DFT results

| crystal | symmetry | case | observed | method | remark | result |
|---|---|---|---|---|---|---|
| MnFeInGa | Pmmm, orthorhombic | - | - | SevenNet-l3i5 (machine-learned potential) | doubtful: it relaxed to a cell whose proportions differ from the given one's by over 8% | shear modulus (VRH average) 32.45 GPa; polycrystalline Young's modulus (Hill) 86.41 GPa; Poisson's ratio ν<sub>H</sub> in the Hill approximation 0.331; polycrystalline longitudinal sound velocity 3.991 km s⁻¹; aggregate shear-wave velocity V<sub>S</sub> 2.004 km s⁻¹; θ<sub>D</sub>^el 270.3 K |
| Ga<sub>7</sub>AlAs<sub>7</sub>P | R3m, rhombohedral | - | - | PBEsol | - | CBM effective mass 0.04 m₀ |
| SbLaO<sub>3</sub> | R3m, rhombohedral | - | - | r²SCAN | - | shear modulus (VRH average) 15.00 GPa; polycrystalline Young's modulus (Hill) 41.05 GPa; largest normal-mode wavenumber at the simulation cell's Brillouin-zone center 713.3 1/cm; Poisson's ratio ν<sub>H</sub> in the Hill approximation 0.368; polycrystalline longitudinal sound velocity 3.797 km s⁻¹; aggregate shear-wave velocity V<sub>S</sub> 1.736 km s⁻¹ |
| Sc<sub>2</sub>GeSb<sub>2</sub>Te<sub>7</sub> | P-3m1, trigonal | (0001) biaxial strain, ε<sub>∥</sub> = +2%, ε<sub>⊥</sub> = 0 | - | B3PW91 | - | calculated minimum vertical band gap 1.438 eV |
| Ba2Mg3CdSb4 | C222 | - | - | MACE-MPA-0 (machine-learned potential) | - | shear modulus (VRH average) 10.94 GPa; polycrystalline Young's modulus (Hill) 29.02 GPa; largest normal-mode wavenumber at the simulation cell's Brillouin-zone center 258.8 1/cm; mixing energy relative to BaMg<sub>2</sub>Sb<sub>2</sub> and BaCd<sub>2</sub>Sb<sub>2</sub> in the I4/mmm structure -4.649 meV atom⁻¹; Poisson's ratio ν<sub>H</sub> in the Hill approximation 0.326; polycrystalline longitudinal sound velocity 2.921 km s⁻¹ |
| orpiment (As2S3) | P21/c | - | volume = 23.14 Å³/atom (diffraction) | LDA | doubtful: it relaxed to a cell whose proportions differ from the given one's by over 8% | average volume per atom 20.5 Å³/atom |
| CsKAuP | P21/m | at 4 GPa | - | HSE06 | - | calculated E<sub>gap</sub> 1.30 eV |
| VNiSi | Imma | - | - | BEEF-vdW | - | average volume per atom 11.9 Å³/atom |